First-principles data

Q: What does PBE+D3(BJ) give for CdHgI4 (space group P-4m2)?
A: The average electron effective mass is 0.23 m_0.

Q: What does LDA give for WReS2Se2 (space group P-6m2)?
A: The V/N is 18.5 Å³ per atom.

Q: What does r²SCAN give for Sr2GaNbN4 (space group P4mm, tetragonal)?
A: The reciprocal of the direction-averaged inverse hole effective mass is 0.729 m_0.

Task: estimate the PBE result for NiCr2Sn2 (space group Pnma).
Answer: V/N 17.1 Å³ per atom

Task: estimate the r2SCAN+rVV10 result for NbSbBr (space group P3m1, trigonal) ((0001)-plane biaxial strain: -1%).
Answer: DOS within ~0.2 eV of EF 0.556 states/eV per atom and mean Fermi velocity ⟨vF⟩ 4.159 10⁵ m/s

Q: What does Tersoff (force field) give for wurtzite BeO ((0001)-plane biaxial strain: -0.5%)?
A: The V/N is 7.4 Å³ per atom.
Measurements on unstrained BeO (P63mc) find a volume of 6.90 Å³/atom (diffraction).

Q: What does GFN1-xTB (tight binding) give for SnSi5C6 (space group P3m1, trigonal) (+1.6% axial strain in the [0001] direction)?
A: The reciprocal of the direction-averaged inverse hole effective mass is 1.172 m_0, the E(ε) − E(0) is 3.627 meV per atom and the uniaxial stress (+ tensile, − compressive) is 6.220 GPa.

Task: estimate the r2SCAN+D3(BJ) result for rock-salt SrTe (space group Fm-3m, cubic).
Answer: G_VRH 23.30 GPa, polycrystalline Young's modulus (Hill) 57.61 GPa, c11 88.49 GPa, c12 10.40 GPa and c44 16.27 GPa